First-principles data

NbMo3 (Cmmm) by DFT-r2SCAN => density of states within about 0.2 eV of the Fermi level 0.470 states/eV per atom, mean Fermi velocity 7.307 10⁵ m/s, shear modulus (Hill average) 107.1 GPa, Young's modulus (Hill average) 280.7 GPa, Drude plasma energy (mean over directions) 7.453 eV, resistivity times mean free path, ρλ (mean over directions) 7.819 10⁻¹⁶ Ω m²
CuAu-I ordered InGaAs₂ by PET-OMAD-S (machine-learned potential) => volume 25.4 Å³/atom
rock-salt TiN (Fm3̄m, no. 225), under 6 GPa by PET-MAD-S 1.6 (machine-learned potential) => volume 9.3 Å³/atom [measured: TiN (Fm-3m) at ambient pressure: volume 9.51 Å³/atom (diffraction)]
NbRuPtAl (P4mm, no. 99) by DFT-PBEsol => bulk modulus 227 GPa
ZB InP, -1.5% uniaxial deformation along [111], cell otherwise fixed by DFT-HSE06 => theoretical smallest direct gap 1.342 eV [measured: unstrained InP (cubic, F-43m): band gap 1.34 eV (293 K)]
TaMo2CN2 (P-6m2) by PET-MAD-S 1.6 (machine-learned potential) (remark: without LO-TO splitting) => highest zone-center phonon 631 cm-1
perovskite KMgF3 (Pm-3m) by DFT (LDA) (remark: doubtful) => hole mass (harmonic mean over directions) 2.335 m_e
Sr₄TeS₃ (Pm3̄m, no. 221) by GW (G₀W₀@PBE) => theoretical band gap 3.37 eV